Simulation summary

Formula	Symmetry	Case	Functional	Remark	Result	experimental value
HfSnS2Se2	P3m1	-3.6% biaxial strain in the (0001) plane, other dimensions held	PBE+D3(BJ)	-	⟨dNN⟩ 2.575 Å; shortest center-to-vertex distance in the S coordination polyhedron 2.518 Å; d_max from S to its first coordination shell 2.555 Å	-
RuCo2PtSi8	Pmmm	-	LDA	-	calculated energy gap 0.00 eV	-
rock-salt PbTe	Fm-3m	-	revPBE	-	calculated energy gap 0.99 eV	band gap = 0.31 eV (cubic, 298 K)
rhombohedral NaLiTa2O6	R3	-	SevenNet-l3i5 (machine-learned potential)	-	elastic modulus C44 58.24 GPa; Poisson's ratio (Voigt–Reuss–Hill average) 0.241; longitudinal wave speed cL in a polycrystal 5.250 km/s; S-wave velocity of the polycrystalline material 3.068 km/s; Debye temperature (elastic) 446.2 K	-
hexagonal Pt2Sb3	P6_3/mmc	-	PBE	doubtful	DOS near EF (about ±0.2 eV) 0.589 states/eV per atom	-
tetragonal KFeTi2O6	P4/mmm	-	PBE	-	frequency of the lowest Γ-point optical mode (negative values denote imaginary frequencies) -273.9 cm^-1	-
ZnTa2O6	P42/mnm	-	HSE06@PBE	-	calculated energy gap 4.76 eV	ZnTa2O6 (Pbcn): band gap = 4.36 eV
tetragonal MgZnO2	P4/mmm	uniaxial [110] strain of -1.5%	PBEsol	-	cell parameter a 2.989 Å; lattice constant c 4.258 Å; density 5.312 g/cm3; ⟨dNN⟩ 2.092 Å; shortest center-to-vertex distance in the Zn coordination polyhedron 2.092 Å; d_max from Zn to its first coordination shell 2.135 Å	-
trigonal CaTiO2Te	P3m1	-	MACE-MPA-0 (machine-learned potential)	-	G_VRH 25.46 GPa; Hill Young's modulus EH 68.87 GPa; elastic modulus C11 99.92 GPa; elastic modulus C12 78.03 GPa; elastic modulus C13 53.59 GPa; elastic modulus C33 129.9 GPa	-
monoclinic Ge3Si3N8	C2	uniaxial [001] strain of -1.5%	PBEsol	doubtful	reciprocal of the direction-averaged inverse hole effective mass 1.337 m0	-
Cd8SSeTe6	Pmm2	-1% biaxial strain in the (100) plane	HSE06@PBE	-	calculated lowest direct band-gap energy E_dir 1.228 eV	-
tetragonal beta-Bi2O3	-	-	HSE06@PBE	-	calculated energy gap 2.47 eV	optical gap = 2.27 eV (from a Tauc plot for an indirect gap, at an unstated temperature, by diffuse reflectance, on a powder)
YGa4N5	C2/m	-	r²SCAN+D3(BJ)	-	formation energy -0.55 eV per atom	-
cubic BiSb	F-43m	-	PET-OMAD-S (machine-learned potential)	-	ΔE relative to R3m 335.7 meV per atom	-
monoclinic TiMoN2O2	C2/m	-	GLLB-SC	doubtful	reciprocal of the direction-averaged inverse hole effective mass 2.615 m0	-
monoclinic S	C2/m	-	PBEsol	doubtful: the k-mesh, or the interpolation on it, may be too coarse	DOS near EF (about ±0.2 eV) 0.170 states/eV per atom; average Fermi velocity 5.798 10⁵ m/s	-
trigonal Hg6S5Te	P3m1	-	MACE-MPA-0 (machine-learned potential)	-	K0 43 GPa	-
hexagonal Sc2TlBi3	P-6m2	-	PBE	-	V/N 31.1 Å^3/atom	-
tetragonal Ba2InVO6	P4/mmm	-	rSCAN	-	DOS near EF (about ±0.2 eV) 0.082 states/eV per atom	-
γ-TiCu	P4/nmm	-3% axial strain along [001] at fixed cross-section	PBEsol	-	DOS near EF (about ±0.2 eV) 0.588 states/eV per atom; average Fermi velocity 3.702 10⁵ m/s	-
tetragonal CsPbBr2I	P4/mmm	-	PBE+D3	-	calculated lowest direct band-gap energy E_dir 1.358 eV	-
H3OCl	-	nanosheet	rSCAN	-	IP 8.39 eV	-
TlSe-type InTlTe2	I4/mcm	-	PBEsol	-	calculated energy gap 0.16 eV	band gap = 0.86 eV (indirect)
Sc2CaHfO6	R-3	at 3 GPa	PBEsol	-	V/N 12.9 Å^3/atom	-